DFT results

## rhombohedral Zn2PBr in R3m, on the lattice of Zn2AsBr
PBE+D3(BJ) results
remark: without LO-TO splitting
highest zone-center phonon: 351 cm⁻¹

## A-lanthanum oxide, -3% biaxial strain in the (0001) plane
r²SCAN results
remark: without LO-TO splitting
highest zone-center phonon: 448 cm⁻¹
experimental value: unstrained La2O3 (P-3m1): highest zone-centre phonon = 408 cm⁻¹ (single crystal, Raman spectroscopy)

## trigonal Al3Ga3P5As in P3m1
PET-OMat-S+D3(BJ) (machine-learned potential) results
remark: without LO-TO splitting
highest zone-center phonon: 467 cm⁻¹

## trigonal PdNa2C2 in P-3m1, +2.4% biaxial strain in the (0001) plane
PBEsol results
remark: without LO-TO splitting
highest zone-center phonon: 1841 cm⁻¹
experimental value: unstrained PdNa2C2 (P-3m1): highest zone-centre phonon = 1862 cm⁻¹ (powder, Raman)

## Mg2CuO3 in Immm
MACE-MPA-0 (machine-learned potential) results
remark: without LO-TO splitting
highest zone-center phonon: 793 cm⁻¹

## rhombohedral Sc2SeTe2 in R-3m
LDA results
remark: without LO-TO splitting
highest zone-center phonon: 250 cm⁻¹

## trigonal ordered Ga0.5Al0.5P in P3m1
SCAN results
remark: without LO-TO splitting
highest zone-center phonon: 439 cm⁻¹

## tetragonal WRuN2 in P4/mmm
PBE results
remark: without LO-TO splitting
highest zone-center phonon: 360 cm⁻¹